Relaxed structures from a DFT study of interstitial Ar in BaTiO3 (P4mm)

They can include metastable forms and reference structures, such as a clean host or a free molecule. Learned potentials proposed many of the starting structures, and made any amorphous part.

A periodic cell (ArBa12O36Ti12), relaxed in r2SCAN with forces of up to 0.33 eV/Å left:
61
Lattice="-3.972 -7.944 -4.1134 3.972 -7.944 4.1134 -7.944 3.972 4.1134" pbc="T T T"
Ti -6.049 -5.943 -2.078
Ti -2.025 -5.929 -2.057
O -1.92 -12.001 -1.972
O -3.995 -9.916 -1.965
O -1.965 -7.936 -1.993
O -7.992 -5.842 -1.971
O -6.059 -7.847 -1.948
O -3.979 -5.939 -1.945
O -1.951 -3.909 -1.866
Ba -3.861 -11.909 -0.099
Ba -0.011 -11.956 -0.003
O -5.973 -9.756 -0.008
Ba -7.981 -7.867 -0.005
Ba -3.965 -7.915 -0.03
Ba -3.95 -3.971 0.024
Ba 0.004 -3.925 0.006
O -1.976 -9.943 0.117
O -1.972 -5.95 0.141
O -2.029 -13.867 0.165
O -5.932 -5.986 0.153
Ba -7.487 -3.932 0.205
O -2.048 -2.031 0.184
O -5.896 -1.936 0.16
Ba -0.484 -0.03 0.182
O -9.942 -6.115 0.261
Ti -5.977 -9.879 1.793
Ti -1.996 -9.948 1.95
O -1.986 -7.987 2.049
Ti -5.94 -5.985 2.037
Ti -2 -6.024 1.998
Ti -9.926 -5.899 2.01
O -7.873 -10.023 2.117
O -4.011 -9.999 2.104
O 0.009 -9.941 2.094
O -5.949 -7.994 2.083
O 1.958 -7.971 2.113
O -3.948 -6.014 2.118
O 0.029 -5.972 2.085
Ti -2.046 -2.097 2.076
Ti -5.955 -1.842 2.057
O -5.929 0.001 2.114
O -1.948 -11.882 2.154
O -7.911 -5.977 2.158
O -5.907 -4.057 2.172
O -2 -3.983 2.173
O -7.881 -1.979 2.176
O -3.97 -1.991 2.163
Ar -5.985 -11.817 3.435
Ba -3.978 -7.997 4.098
Ba -0.012 -7.988 4.089
O -1.962 -6.213 4.064
Ba -7.935 -3.97 4.112
Ba -4.11 -3.98 4.064
O -5.951 -6.036 4.228
O -5.94 -1.965 4.216
O -5.952 -9.657 4.423
O -1.981 -4.057 5.291
Ti -2.011 -5.841 5.845
Ti -5.992 -5.993 6.082
Ti -5.978 -1.962 6.07
O -3.912 -5.901 6.201

A periodic cell (ArBa12O36Ti12, charge +2), relaxed in r2SCAN with forces of up to 0.18 eV/Å left:
61
Lattice="-3.972 -7.944 -4.1134 3.972 -7.944 4.1134 -7.944 3.972 4.1134" pbc="T T T"
Ti -6.054 -5.901 -2.157
O -3.914 -9.853 -1.974
O -5.927 -7.87 -2.033
O -1.97 -7.915 -2
O -3.933 -5.903 -2.026
Ti -2.02 -9.768 -1.686
O -1.971 -12.126 -1.424
Ar -9.929 -5.716 -0.079
Ba -0.114 -3.989 -0.108
Ba -0.144 -15.701 -0.03
Ba -4.049 -7.851 0.008
O -1.988 -5.916 0.022
Ba -3.981 -3.922 -0.042
Ba -7.826 -3.789 -0.017
O -2.02 -13.889 0.146
O -5.947 -9.873 0.095
O -1.974 -9.814 0.122
O -6.008 -5.882 0.09
O -1.923 -1.918 0.056
Ti -6.039 -9.946 1.946
Ti -6.04 -5.946 1.947
Ti -2.049 -5.932 1.892
Ti -1.98 -1.959 1.906
O -4.001 -13.822 2.049
O -5.967 -11.854 2.021
O -7.925 -9.862 2.043
O -3.951 -5.887 2.036
O 0.046 -5.901 1.993
O -5.94 -3.853 2.045
O -1.958 -3.894 2.037
Ti -5.973 -1.953 1.997
Ti -9.997 -1.943 1.959
O -7.896 -1.92 2.047
O -3.93 -1.914 2.031
O -5.942 0.126 2.027
O -1.962 -11.824 2.091
O -3.92 -9.859 2.091
Ti -2.026 -9.865 2.116
O 0.063 -9.86 2.078
O -1.962 -7.867 2.064
O -5.965 -7.845 2.086
O -7.956 -5.864 2.134
Ba -4.033 -7.913 4.034
Ba 0.02 -7.917 4.047
O -1.981 -5.911 3.99
Ba -3.995 -3.908 3.998
Ba -3.852 -0.03 3.996
O -1.959 -9.833 4.127
Ba -7.919 -3.893 4.1
Ba -0.088 -3.905 4.133
O -5.93 -1.941 4.109
O -5.96 -9.922 4.201
Ba -7.862 -7.905 4.174
O -5.947 -5.878 4.186
O -5.933 0.434 5.52
Ti -2.05 -5.956 5.759
Ti -5.982 -5.931 6.035
Ti -6.019 -2.028 5.997
O -3.92 -5.887 6.11
O -5.935 -7.885 6.169
O -5.93 -3.895 6.179

A periodic cell (ArBa12O36Ti12, charge +4), relaxed in r2SCAN with forces of up to 0.23 eV/Å left:
61
Lattice="-3.972 -7.944 -4.1134 3.972 -7.944 4.1134 -7.944 3.972 4.1134" pbc="T T T"
Ti -5.987 -5.965 -2.162
O -1.986 -11.867 -2.053
O -1.993 -3.998 -2.05
O -3.955 -9.899 -2.002
O -6.008 -7.917 -2.004
O -3.95 -5.99 -2.016
O -7.95 -5.902 -2.019
Ti -1.983 -9.946 -1.875
Ti -1.989 -5.979 -1.832
O -1.967 -7.921 -1.675
O -1.957 -9.989 0.047
O -5.972 -9.866 0.043
Ba -7.95 -7.865 -0.011
Ba -4.018 -7.939 0.02
Ba -7.372 -3.953 0.007
Ba -3.938 -3.957 0.018
Ba -0.005 -3.887 0.002
O -2.041 -13.842 0.112
O -9.95 -5.864 0.061
O -1.978 -5.875 0.073
Ar -9.936 -3.966 0.056
O -5.881 -1.899 0.138
O -5.897 -6.019 0.162
O -2.066 -2.065 0.172
Ti -5.998 -9.945 1.856
Ti -1.967 -9.91 1.938
O -1.963 -7.96 2.034
O 1.905 -7.937 2.003
Ti -5.938 -6.016 2.022
Ti -1.995 -5.949 2.039
Ti -2.039 -2.015 2.036
Ti -5.938 -1.906 2.029
O -1.887 -11.902 2.065
O -3.927 -9.967 2.061
O 0.009 -9.942 2.06
O -5.949 -7.991 2.14
O -3.935 -5.99 2.113
O -7.941 -5.948 2.104
O -0.006 -5.931 2.07
O -5.901 -3.971 2.14
O -1.995 -3.985 2.149
O -7.93 -1.975 2.118
O -5.95 0.048 2.128
O -3.978 -1.963 2.158
Ba 3.388 -7.982 4.044
Ba -7.932 -8.036 4.103
Ba -3.974 -8.02 4.093
Ba -0.045 -7.953 4.077
O -1.985 -6.038 4.117
Ba -7.898 -3.961 4.113
Ba -4.011 -3.973 4.075
Ba 0.002 -3.979 4.089
O -5.935 -10.027 4.179
O -5.962 -6.014 4.169
O -5.969 -1.92 4.186
O -2.009 -3.983 5.88
Ti -5.986 -6.031 5.986
Ti -2.013 -5.938 5.963
Ti -5.991 -1.949 6.003
O -3.994 -5.953 6.162
O -3.989 -2.003 6.178

A periodic cell (ArBa12O36Ti12, charge +1, atomic moments summing to 0.9 μB), relaxed in r2SCAN with forces of up to 0.17 eV/Å left:
61
Lattice="-3.972 -7.944 -4.1134 3.972 -7.944 4.1134 -7.944 3.972 4.1134" pbc="T T T"
Ti -6.068 -5.933 -2.057
Ti -2.051 -5.939 -2.111
O -1.925 -11.915 -1.99
O -3.927 -9.909 -1.972
O -5.998 -7.874 -1.906
O -7.96 -5.911 -1.912
O -3.947 -5.926 -1.946
O -1.963 -3.922 -1.917
Ba -3.808 -11.85 -0.069
Ba -0.038 -11.897 0.037
Ba -7.977 -7.897 0.008
Ba -3.938 -7.898 -0.034
Ba -0.024 -7.93 0.027
Ba -3.947 -3.962 0.01
Ba -0.039 -3.974 0.043
O -5.944 -9.855 0.111
O -1.961 -9.899 0.146
O -9.934 -6.025 0.113
O -2.007 -13.866 0.189
O -1.977 -5.959 0.158
O -5.93 -5.916 0.163
Ba -7.68 -3.928 0.212
O -5.922 -1.959 0.168
O -2 -2.007 0.21
Ba -0.32 0.002 0.243
Ti -5.981 -9.61 1.91
Ti -9.942 -5.927 1.939
Ti -2.01 -9.915 1.987
Ti -2.022 -6.005 2.031
Ti -5.95 -5.871 2.022
Ti -5.984 -1.948 2.03
O -7.858 -9.907 2.128
O -4.023 -9.936 2.132
O 0.025 -9.918 2.136
O -1.994 -7.976 2.056
O -5.943 -7.844 2.111
O -7.908 -5.926 2.136
O -3.962 -5.946 2.139
O 0.04 -5.949 2.127
O -9.909 -3.952 2.061
Ti -2.054 -2.079 2.081
O -5.925 -0.053 2.139
O -1.98 -11.871 2.169
O 2.015 -7.929 2.158
O -5.927 -3.962 2.168
O -1.977 -3.971 2.174
O -7.891 -1.975 2.159
O -3.951 -1.99 2.178
Ar -5.998 -11.791 2.879
Ba -4.025 -7.983 4.134
Ba 0.048 -8.001 4.109
O -1.974 -6.445 4.059
Ba -4.129 -3.927 4.123
O -5.979 -9.755 4.316
O -5.959 -5.967 4.257
O -5.961 -1.952 4.257
O -1.961 -4.697 4.895
Ti -2.04 -6.128 6.07
Ti -5.996 -5.978 6.109
Ti -6.002 -1.968 6.103
O -3.924 -5.971 6.267

A periodic cell (ArBa12O36Ti12, charge +3, atomic moments summing to 0.9 μB), relaxed in r2SCAN with forces of up to 0.15 eV/Å left:
61
Lattice="-3.972 -7.944 -4.1134 3.972 -7.944 4.1134 -7.944 3.972 4.1134" pbc="T T T"
Ti -6.055 -5.883 -2.162
O -3.881 -9.838 -1.997
O -5.928 -7.887 -2.014
O -1.965 -7.845 -1.992
O -3.942 -5.893 -2.028
Ti -1.997 -9.634 -1.659
O -1.928 -12.191 -1.491
Ar -9.929 -5.735 -0.063
Ba -0.124 -3.998 -0.127
Ba -0.13 -15.712 -0.016
Ba -4.043 -11.837 0.026
Ba -4.067 -7.834 0.028
O -1.98 -5.904 0.028
Ba -3.991 -3.919 -0.034
Ba -7.835 -3.783 -0.029
O -2.006 -13.904 0.141
Ba 0.075 -11.857 0.08
O -5.949 -9.871 0.095
O -1.977 -9.81 0.122
O -6.018 -5.881 0.103
O -1.927 -1.926 0.056
Ti -6.022 -9.938 1.937
Ti -6.034 -5.94 1.944
Ti -2.047 -5.921 1.89
Ti -1.999 -1.958 1.898
Ti -10.008 -1.899 1.947
O -4 -13.826 2.045
O -5.956 -11.858 2.007
O -7.945 -9.88 2.049
O -3.963 -5.891 2.028
O 0.072 -5.908 1.996
O -5.958 -3.866 2.049
O -1.938 -3.904 2.038
O -7.885 -1.91 2.042
Ti -5.986 -1.948 1.979
O -3.923 -1.925 2.031
O -5.93 0.11 2.027
O -1.969 -11.826 2.086
O -3.932 -9.854 2.086
O 0.054 -9.868 2.078
Ti -2.018 -9.847 2.137
O -5.986 -7.851 2.082
O -1.955 -7.874 2.062
O -8.001 -5.875 2.123
Ba -4.03 -7.902 4.021
O -1.973 -5.914 3.988
Ba -3.976 -3.929 3.975
Ba -3.861 -0.041 3.988
O -1.962 -9.84 4.123
Ba 0.016 -7.918 4.061
Ba -7.914 -3.885 4.106
O -5.924 -1.946 4.121
O -5.966 -9.899 4.201
O -5.96 -5.889 4.185
O -5.997 0.469 5.629
Ti -2.041 -5.959 5.759
Ti -5.977 -5.938 6.032
Ti -6.001 -2.132 5.974
O -3.915 -5.899 6.105
O -5.938 -7.887 6.168
O -5.922 -3.95 6.175

A periodic cell (ArBa12O36Ti12), relaxed in r2SCAN:
61
Lattice="-3.972 -7.944 -4.1134 3.972 -7.944 4.1134 -7.944 3.972 4.1134" pbc="T T T"
Ti -5.992 -6.018 -2.202
O -3.896 -6.125 -2.063
O -3.837 -9.88 -2
Ti -1.985 -9.516 -1.723
O -1.985 -7.874 -0.868
Ba -0.129 -4.155 -0.104
Ba -7.763 -3.98 -0.136
Ba -3.972 -4.04 -0.072
O -5.919 -2.026 0.049
O -1.975 -13.962 0.067
O -1.932 -10.083 0.141
O -5.923 -10.03 0.078
Ba -4.202 -7.978 0.128
O -5.996 -5.996 0.109
O -2.027 -5.814 0.124
O -1.922 -2.083 0.085
O -9.907 -4.09 1.086
Ti -2.034 -6.004 1.92
Ti -5.963 -2.037 1.942
Ti -1.969 -9.922 1.997
Ti -6.031 -6.005 1.99
O 0.037 -6.007 2.049
Ti -9.964 -2.387 2.009
Ti -1.979 -2.071 1.958
O -3.91 -2.045 2.043
O -5.928 -0.055 1.976
O -9.907 -0.032 2.038
O -3.962 1.901 2.014
O -1.906 -12.035 2.065
Ti -5.988 -10.088 2.093
O -3.902 -9.994 2.071
O 0.036 -9.991 2.097
O -1.965 -8.001 2.054
O -6.013 -7.929 2.093
O -3.957 -5.989 2.097
O -7.979 -5.878 2.127
O -5.899 -3.984 2.07
O -1.916 -3.985 2.109
O -7.935 -2.115 2.051
O -1.976 -0.06 2.067
O -5.941 -9.932 3.992
Ba 0.059 -8.03 4.028
Ba 3.814 -7.98 3.982
O -1.951 -6.011 4.013
Ba -3.981 -4 4.05
Ba 0.047 -3.974 4.024
Ba -4.039 -8.05 4.073
Ba -7.915 -8.029 4.098
O -5.912 -1.972 4.13
Ba -3.798 -0.226 4.074
Ar -5.907 1.667 4.112
O -5.937 -6.019 4.168
Ba -7.696 -3.983 4.229
Ti -1.987 -6.036 5.774
Ti -5.954 -6.086 6.046
Ti -5.967 -1.925 6.043
O -3.873 -6.048 6.123
O -5.913 -4.073 6.177
O -1.941 -4.105 6.156
O -3.928 -2.081 6.152
O -5.896 -0.121 6.207

A periodic cell (ArBa12O36Ti12, charge +1, atomic moments summing to 0.9 μB), relaxed in r2SCAN with forces of up to 0.12 eV/Å left:
61
Lattice="-3.972 -7.944 -4.1134 3.972 -7.944 4.1134 -7.944 3.972 4.1134" pbc="T T T"
Ti -6.006 -6.011 -2.195
O -3.901 -6.092 -2.067
O -3.844 -9.929 -1.997
Ti -1.985 -9.763 -1.672
O -1.978 -7.898 -1.058
Ba -0.123 -4.14 -0.094
Ba -7.77 -3.979 -0.112
Ba -3.967 -4.047 -0.064
O -5.91 -2.024 0.021
O -1.975 -13.949 0.069
O -1.95 -10.091 0.132
O -5.923 -10.026 0.117
Ba -4.161 -7.985 0.101
O -5.991 -5.999 0.107
O -2.006 -5.874 0.105
O -1.926 -2.078 0.075
O -9.907 -4.084 1.194
Ti -2.041 -6.007 1.916
Ti -1.985 -2.071 1.933
Ti -5.965 -2.04 1.947
O -1.951 -8.013 2.035
Ti -6.021 -6.023 1.98
Ti -9.976 -2.226 1.957
O -7.903 -2.085 2.04
O -3.907 -2.042 2.045
O -9.903 -0.071 2.037
O -5.918 -0.044 1.975
O -3.963 1.91 2.017
O -1.917 -12.019 2.075
Ti -5.994 -10.087 2.066
O -3.897 -9.992 2.083
O 0.041 -9.999 2.086
Ti -1.973 -9.939 2.069
O -9.873 -7.996 2.107
O -5.993 -7.933 2.094
O -3.952 -5.994 2.08
O 0.059 -5.997 2.052
O -7.974 -5.919 2.127
O -5.907 -3.974 2.07
O -1.925 -3.998 2.096
O -1.959 -0.061 2.068
O -5.94 -9.93 4.044
Ba 0.062 -8.022 4.026
Ba 3.814 -7.966 3.994
O -1.958 -6.017 4.009
Ba -3.986 -3.998 4.045
Ba -7.905 -8.031 4.116
Ba -4.03 -8.036 4.06
Ba 0.01 -4.001 4.06
Ba -3.804 -0.209 4.069
Ar -5.906 1.719 4.097
O -5.937 -6.014 4.171
Ba -7.731 -3.976 4.207
O -5.912 -1.96 4.151
Ti -2.003 -6.053 5.771
Ti -5.958 -6.056 6.035
O -3.881 -6.047 6.121
Ti -5.973 -1.906 6.052
O -5.912 -4.075 6.171
O -1.954 -4.093 6.177
O -3.935 -2.06 6.172

A periodic cell (ArBa12O36Ti12, charge +1, atomic moments summing to 0.9 μB), relaxed in r2SCAN with forces of up to 0.15 eV/Å left:
61
Lattice="-3.972 -7.944 -4.1134 3.972 -7.944 4.1134 -7.944 3.972 4.1134" pbc="T T T"
O -2.014 -11.852 -2.05
O -3.97 -9.806 -2.038
O -1.964 -7.851 -2.032
O -7.836 -5.981 -1.997
O -4.008 -5.941 -2.008
Ti -5.96 -6.061 -1.649
O -5.936 -7.951 -1.077
O -1.953 -2.005 -0.136
Ar -1.967 -13.678 -0.01
Ba -0.052 -7.923 -0.049
O -1.957 -5.867 0.049
Ba -7.975 -3.911 -0.02
Ba -3.934 -3.888 0.007
O -5.961 -1.954 0.032
O -5.99 -9.988 0.12
O -1.976 -9.924 0.077
Ba -3.78 -7.898 0.111
O -9.924 -5.912 0.109
O -5.946 -5.769 0.12
O -1.963 0.042 1.162
Ti -5.992 -9.81 1.942
Ti -1.983 -5.856 1.926
Ti -9.982 -1.972 1.941
Ti -6.034 -1.9 1.899
Ti -2.015 -9.996 1.961
O 0.039 -9.873 2.026
O -5.944 -7.912 2.047
Ti -9.975 -5.96 1.973
O 0.075 -5.893 2.017
O -1.953 -3.903 2.045
O -7.929 -1.923 2.035
O -3.895 -1.87 2.025
Ti -2.023 -1.723 2.02
O -5.948 0.033 2.041
O -5.881 -11.929 2.07
O -1.964 -11.868 2.101
O -7.969 -9.877 2.053
O -3.958 -9.89 2.08
Ti 1.98 -9.911 2.122
O -1.959 -7.846 2.062
O -7.924 -5.888 2.087
O -3.937 -5.882 2.067
O -5.929 -3.896 2.073
Ti -5.959 -5.822 2.153
Ba -7.763 -11.936 3.978
Ba -0.16 -7.949 3.976
O -5.921 -5.874 4.047
Ba -3.933 -3.932 4.034
Ba -0.134 -3.798 4.043
O -5.962 -1.953 4.013
Ba -3.971 -7.878 4.053
Ba -7.8 -7.754 4.093
Ba -7.98 0.081 4.054
O -5.986 -9.87 4.186
O -1.923 -5.892 4.167
Ba -4.133 0.068 4.19
Ti -5.994 -2.012 5.789
Ti -1.977 -5.89 6.013
O -5.947 -7.874 6.123
O -3.916 -5.908 6.124
O -5.937 -3.873 6.124

A periodic cell (ArBa26O78Ti26), relaxed in r2SCAN:
131
Lattice="11.9159 3.972 0 0 11.9159 -4.1134 3.972 0 12.3402" pbc="T T T"
O 5.952 13.876 -3.995
Ti 1.952 9.919 -2.104
Ti 9.898 9.884 -2.106
Ti 9.889 13.88 -2.115
O 6.007 7.914 -1.972
O 1.977 7.966 -1.973
O 3.987 9.949 -1.95
O 7.966 9.931 -1.968
O 11.9 9.931 -1.963
Ti 5.955 9.976 -2.016
O 5.97 11.922 -1.976
O 7.945 13.911 -1.981
O 11.884 13.916 -1.958
O 9.887 11.929 -1.946
O 1.969 11.967 -1.898
O 5.959 5.917 -0.059
Ba 3.933 3.911 -0.038
Ba 7.947 3.916 -0.04
Ba 11.902 7.904 -0.025
Ba 3.955 7.983 -0.02
Ba 7.94 7.963 -0.031
Ba 3.976 11.908 0.015
Ba 7.908 11.908 0.015
Ba 11.896 11.914 -0.003
O 1.962 1.943 0.118
O 1.973 5.941 0.093
O 9.917 5.922 0.099
O 1.948 9.95 0.132
O 5.965 9.909 0.063
O 9.943 9.923 0.102
O 9.933 13.882 0.154
Ti 5.939 5.965 1.712
Ti 1.957 5.916 1.94
Ti 9.909 5.921 1.927
Ti 9.923 9.917 1.936
Ti 1.932 1.918 1.956
Ti 5.916 2.016 1.982
O 5.947 3.958 2.042
O 5.949 7.819 2.044
Ti 1.942 9.922 1.959
Ti 9.905 13.854 2.017
O 3.957 1.977 2.114
O 1.955 3.967 2.108
O 9.922 3.974 2.129
O 3.98 5.913 2.054
O 7.918 5.917 2.066
O 11.891 5.942 2.11
O 1.933 7.929 2.068
O 9.962 7.926 2.065
O 3.936 9.909 2.078
O 7.985 9.906 2.074
O 11.928 9.911 2.112
Ti 5.931 9.992 2.092
O 5.95 11.859 2.059
O 9.943 11.895 2.126
O 7.954 13.859 2.122
O 11.898 13.901 2.141
Ba 3.804 7.972 3.997
Ba 8.088 7.981 3.993
O 5.955 9.994 4.036
Ba 3.783 3.815 4.101
Ba 8.085 3.83 4.119
Ba 11.887 3.973 4.12
Ba 11.893 7.925 4.106
Ba 3.98 11.875 4.12
Ba 7.904 11.877 4.12
Ba 11.887 11.879 4.105
O 5.94 2.013 4.208
Ar 5.925 5.668 4.161
O 9.922 13.869 4.228
O 13.879 13.885 4.239
O 1.929 1.976 4.285
O 9.895 5.947 4.273
O 9.942 9.918 4.263
O 13.918 9.906 4.25
O 5.951 7.872 5.225
Ti 5.928 2.079 6.086
Ti 13.866 5.909 6.141
Ti 9.897 5.958 6.124
Ti 5.929 9.59 6.122
Ti 9.895 9.91 6.118
Ti 13.872 9.911 6.103
Ti 9.877 13.883 6.082
Ti 13.845 13.856 6.083
O 3.942 1.95 6.233
O 5.951 3.879 6.244
O 4.029 9.833 6.209
O 7.919 9.847 6.219
O 11.946 9.924 6.235
O 5.953 11.946 6.195
O 9.912 11.89 6.235
O 13.875 11.913 6.239
O 11.926 13.877 6.225
O 9.88 3.982 6.251
O 13.871 3.962 6.257
O 11.89 5.958 6.26
O 4.056 6.063 6.29
O 7.859 6.065 6.282
O 9.96 7.946 6.251
O 13.928 7.96 6.254
Ti 5.942 6.426 6.553
O 5.951 8.098 7.376
Ba 11.887 3.95 8.22
Ba 3.977 3.967 8.218
Ba 7.906 3.965 8.218
Ba 11.91 7.951 8.235
Ba 3.958 11.868 8.186
Ba 7.939 11.884 8.219
Ba 11.869 11.895 8.236
O 5.943 1.968 8.335
O 9.924 5.934 8.332
O 13.892 5.945 8.337
O 5.945 5.871 8.417
Ba 3.758 7.962 8.395
Ba 8.142 7.997 8.411
O 13.883 9.91 8.378
O 9.956 9.953 8.388
O 13.871 13.907 8.365
O 5.949 10.16 8.468
Ti 5.921 1.872 10.188
Ti 9.933 5.934 10.193
Ti 13.889 5.921 10.184
O 3.954 1.98 10.333
O 7.954 1.974 10.335
O 9.934 3.935 10.325
O 13.923 3.942 10.331
Ti 5.941 5.914 10.293
O 11.932 5.916 10.324
O 5.948 3.994 10.382
O 7.952 5.951 10.357
O 13.889 7.931 10.35

A periodic cell (ArBa26O78Ti26, charge +2), relaxed in r2SCAN:
131
Lattice="11.9159 3.972 0 0 11.9159 -4.1134 3.972 0 12.3402" pbc="T T T"
Ti 9.873 9.913 -2.155
Ti 5.888 9.918 -2.133
Ti 9.913 13.897 -2.149
O 5.93 7.941 -2.006
O 7.929 9.927 -2.012
O 11.897 9.893 -2.035
O 5.948 11.927 -2.003
O 9.928 11.917 -2.012
O 7.959 13.902 -2.001
O 3.931 9.95 -1.93
O 1.968 11.883 -1.943
O 11.93 13.922 -1.926
Ti 1.94 10.047 -1.641
O 1.964 7.665 -1.424
Ba 3.959 3.96 -0.013
Ba 7.916 3.97 -0.026
Ba 11.738 4.112 -0.024
Ba 7.916 7.931 -0.037
Ba 11.873 7.93 -0.019
Ba 7.926 11.909 -0.036
Ba 3.995 11.964 0.032
O 1.967 1.931 0.129
O 5.978 2.008 0.13
O 5.946 5.93 0.121
O 9.884 5.973 0.127
Ba 4.035 7.899 0.077
O 5.939 9.927 0.085
O 9.905 9.91 0.118
Ba 11.794 11.878 0.079
O 9.909 13.903 0.131
O 1.959 5.854 0.173
O 1.956 9.984 0.173
Ti 5.945 9.924 1.929
Ti 1.955 2.018 1.971
Ti 5.96 1.995 1.991
Ti 1.944 5.939 1.976
Ti 5.938 5.934 1.973
Ti 9.879 5.962 1.982
Ti 9.884 9.908 1.966
Ti 9.893 13.906 1.969
O 3.966 1.976 2.109
O 1.962 3.931 2.136
O 5.953 3.965 2.129
O 9.918 3.971 2.105
O 3.962 5.935 2.123
O 7.93 5.945 2.121
O 11.9 5.944 2.109
O 1.96 7.946 2.111
O 5.949 7.928 2.094
O 9.905 7.937 2.121
Ti 1.956 9.925 2.144
O 3.94 9.927 2.097
O 7.925 9.923 2.087
O 11.89 9.913 2.124
O 5.943 11.922 2.085
O 9.901 11.913 2.119
O 11.905 13.903 2.129
O 5.934 9.912 4.025
Ba 3.95 3.96 4.093
Ba 7.927 3.965 4.095
Ba 3.928 7.881 4.07
Ba 7.939 7.904 4.062
Ba 11.881 7.936 4.094
Ba 7.947 11.934 4.056
Ba 11.875 11.896 4.103
Ba 3.93 11.953 4.066
O 1.96 1.973 4.238
O 5.956 1.994 4.223
Ba 11.84 4.017 4.155
O 5.94 5.954 4.237
O 9.901 5.956 4.224
O 9.897 9.928 4.221
O 13.869 9.912 4.222
O 9.919 13.908 4.218
O 13.885 13.902 4.171
Ti 5.923 9.883 5.787
Ti 5.941 1.979 6.072
Ti 5.927 5.916 6.077
Ti 9.903 5.954 6.073
Ti 13.867 5.955 6.074
O 3.991 9.94 6.144
Ti 9.881 9.932 6.055
Ti 13.847 9.898 6.058
O 5.941 11.907 6.119
Ti 9.912 13.919 6.05
Ti 13.867 13.903 6.072
O 3.959 1.995 6.214
O 7.927 1.994 6.226
O 5.941 3.98 6.21
O 9.908 3.978 6.225
O 3.949 5.957 6.209
O 7.924 5.962 6.218
O 11.886 5.965 6.219
O 13.872 7.948 6.218
O 5.938 7.998 6.185
O 9.91 7.951 6.205
O 7.889 9.943 6.158
O 11.887 9.932 6.214
O 9.921 11.924 6.216
O 13.876 11.933 6.187
O 11.928 13.905 6.202
O 13.875 3.981 6.254
Ba 3.835 7.854 8.149
Ba 3.929 3.951 8.183
Ba 7.925 3.958 8.194
Ba 11.877 3.994 8.212
Ba 8.027 7.859 8.153
Ba 11.875 7.955 8.199
Ar 5.949 10.151 8.184
Ba 11.89 11.909 8.204
Ba 8.087 12.065 8.213
O 5.94 1.997 8.324
O 5.935 5.911 8.332
O 9.915 5.952 8.338
O 13.869 5.969 8.325
O 13.863 9.922 8.333
O 13.924 13.903 8.329
O 9.862 9.934 8.352
O 5.937 8.349 9.66
Ti 5.926 1.906 10.16
Ti 5.898 5.79 10.178
Ti 9.874 5.945 10.193
Ti 13.839 5.979 10.158
O 3.954 1.985 10.323
O 7.939 1.987 10.326
O 9.926 3.962 10.331
O 13.883 3.962 10.313
O 7.943 5.928 10.313
O 11.904 5.954 10.328
O 13.875 7.937 10.326
O 5.941 3.94 10.358
